Computed values

With r²SCAN+U, we obtain for the cobalt tin oxide CoSn2O5 (Cmcm) (at 600 K) a lattice thermal conductivity of 3.6 W/(m K), an isotopically pure lattice thermal conductivity of 3.6 W/(m K), a lattice thermal conductivity in 100 nm grains of 2.7 W/(m K), a lattice thermal diffusivity of 1.2 mm²/s, an isochoric heat capacity of 2.94 MJ/(m³ K) and a heat capacity weighted anharmonic linewidth percent of frequency of 6.2.
Calculations on Ba2V(BO3)2 (C2/m) (at 300 K) with r²SCAN+U yield a lattice thermal conductivity of 3.0 W/(m K), an isotopically pure lattice thermal conductivity of 3.0 W/(m K), a lattice thermal conductivity in 100 nm grains of 2.4 W/(m K), a lattice thermal diffusivity of 1.3 mm²/s, an isochoric heat capacity of 2.26 MJ/(m³ K) and a heat capacity weighted anharmonic linewidth percent of frequency of 2.7.
With r²SCAN+rVV10, we obtain for BaYAgSe2S (Cmcm) (at 300 K) a lattice thermal conductivity of 2.5 W/(m K), an isotopically pure lattice thermal conductivity of 2.5 W/(m K), a lattice thermal conductivity in 100 nm grains of 1.8 W/(m K), a lattice thermal diffusivity of 1.6 mm²/s, an isochoric heat capacity of 1.55 MJ/(m³ K) and a heat capacity weighted anharmonic linewidth percent of frequency of 1.9.
Experimentally, CrSiTe3 (R-3) has a thermal conductivity of 1 W/(m K) (single crystal, in the basal plane, 300 K, steady state) and a thermal conductivity of 1.15 W/(m K) (polycrystal, 95% dense, 295 K, laser flash). Calculations on chromium silicon telluride (R-3) (at 300 K) with r²SCAN+rVV10 yield a lattice thermal conductivity (a) of 16 W/(m K), a lattice thermal conductivity (b) of 16 W/(m K) and a lattice thermal conductivity (c) of 1.5 W/(m K).